Computed values

| Crystal | Symmetry | Case | Theory | Remark | Calculated smallest valence-to-conduction band gap at the same k-point [eV] | measured |
|---|---|---|---|---|---|---|
| orthorhombic SnGe$_{2}$N$_{4}$ | Imma | (001) biaxial strain, ε$_{∥}$ = +1.5%, ε$_{⊥}$ = 0 | GGA-PBE | - | 0.178 | - |
| rhombohedral ordered Na$_{0.5}$Li$_{0.5}$AsF$_{6}$ | R$\bar{3}$m | at a pressure of 1.5 GPa | HSE06@PBE | - | 7.338 | - |
| Pb3Zn2S3Se2 | Cm | - | GGA-PBE | - | 1.275 | - |
| rhombohedral gallium aluminum nitride (Ga$_{5}$AlN$_{6}$) | R3 | (0001) biaxial strain, ε$_{∥}$ = -2.4%, ε$_{⊥}$ = 0 | r2SCAN meta-GGA | - | 2.945 | - |
| orthorhombic potassium gold arsenide (K$_{2}$AuAs) | Cmcm | -2% biaxial strain parallel to (001) | HSE06@PBE | - | 1.537 | - |
| Li2IrReO6 | R3 | +2% biaxial strain in the (0001) plane, other dimensions held | GGA-PBEsol | doubtful: the gap is so narrow that the bands may be crossed or inverted | 0.453 | - |
| orthorhombic Ti$_{2}$N$_{2}$O | Cmc2$_{1}$ | under uniaxial strain of +2% in the [100] direction | GGA-PBEsol | - | 2.148 | - |
| monoclinic ordered Hf$_{0.25}$Zr$_{0.5}$Ti$_{0.25}$O$_{2}$ | Pm | under +2.4% shear between [010] and [100] | GGA-PBE | - | 2.371 | - |
| HfZrGe2O8 | C2/m | +1.5% uniaxial strain along [010], other dimensions held | HSE06@PBE | - | 3.000 | - |
| hexagonal La$_{2}$O$_{3}$ | P$\bar{3}$m1 | under uniaxial strain of -2% in the [0001] direction | PBE+D3(BJ) | - | 4.000 | La2O3 (C-form, Ia-3): optical gap = 5.6 eV (film, onset of strong absorption, UV absorption edge) |
| orthorhombic potassium lanthanum zirconium oxide (KLaZr$_{2}$O$_{6}$) | Amm2 | - | HSE06@PBE | - | 5.609 | - |
| cubic potassium telluride (K$_{2}$Te) | Fm$\bar{3}$m | at a pressure of 3 GPa | DFT-LDA | - | 2.404 | - |
| cubic K$_{2}$GaBO$_{4}$ | F$\bar{4}$3m | at a pressure of 2.5 GPa | HSE06@PBE | - | 5.379 | - |
| La2ScAlO6 | I4/m | +3% biaxial strain in the (001) plane, other dimensions held | GGA-PBE | - | 3.717 | - |
| monoclinic ordered Mg$_{0.25}$Cd$_{0.5}$Zn$_{0.25}$O | Cm | - | HSE06@PBE | - | 1.852 | - |
| Cd2Zn6SeS5Te2 | Cmm2 | -1% biaxial strain in the (001) plane | HSE06@PBE | - | 1.642 | - |
| orthorhombic HfGe$_{2}$SiO$_{8}$ | Pmmm | uniaxially strained by +1.5% along [001], zero transverse strain | HSE06@PBE | - | 3.417 | - |
| hexagonal ZrSiC$_{2}$ | P6$_{3}$mc | - | HSEsol | - | 1.532 | - |
| monoclinic copper scandium aluminum oxide (Cu$_{2}$ScAlO$_{4}$) | C2/m | uniaxially strained by +1% along [010], zero transverse strain | GGA-PBEsol | - | 2.031 | - |
| Ga3AsSb2 | I-4m2 | +2.4% uniaxial strain along [001], other dimensions held | PBEsol0 | - | 1.109 | - |
| orthorhombic ordered W$_{0.75}$Mo$_{0.25}$Se$_{1.5}$Te$_{0.5}$ | Pmm2 | under uniaxial strain of +2% in the [001] direction | HSE06@PBE | - | 1.363 | - |
| orthorhombic indium gallium phosphide (InGa$_{2}$P$_{3}$) | Cmc2$_{1}$ | under uniaxial strain of +2% in the [100] direction | GLLB-SC | - | 1.864 | - |
| monoclinic ordered ZnS$_{0.875}$Se$_{0.125}$ | Pm | under uniaxial strain of +1.5% in the [010] direction | HSE06@PBE | - | 2.910 | - |
| trigonal ordered GaP$_{0.5}$As$_{0.5}$ | P3m1 | under uniaxial strain of +0.8% in the [0001] direction | HSE06@PBE | - | 1.588 | GaP0.5As0.5 (alloy, F-43m): smallest direct gap = 2.04 eV (polycrystal, 1e+17 carriers per cm³, 300 K, electroreflectance) |
| tetragonal lithium gallium oxide (LiGaO$_{2}$) | P4/mmm | under uniaxial strain of +0.8% in the [001] direction | LAK | - | 1.891 | unstrained LiGaO2 (Pna21): band gap = 5.6 eV (powder, optical band gap) |
| orthorhombic HfSiO$_{4}$ | Cmmm | - | HSE06@PBE | - | 3.708 | - |
| Cd3SeTe2 | I-4m2 | at 4.5 GPa | HSE06 hybrid DFT | - | 1.463 | - |
| ScTiTaO6 | P42nm | on the lattice of AlTiTaO6 | PBEsol+U | - | 2.865 | - |
| zinc-blende GaN | - | - | HSE06 hybrid DFT | - | 3.053 | band gap = 3.28 eV (zincblende, 0 K) |
| CsCl-type CsI | - | - | PBE+SOC | - | 3.455 | band gap = 6.3 eV (B2 (CsCl-type)) |
| monoclinic ordered Sn$_{0.5}$GeSi$_{1.5}$N$_{4}$ | Pm | (001) biaxial strain, ε$_{∥}$ = +2.4%, ε$_{⊥}$ = 0 | HSE06@PBE | - | 3.767 | - |
| Ge3SSeTe | Cm | +2.4% strain along the [001] axis, no transverse cell relaxation | optB88-vdW | - | 0.252 | - |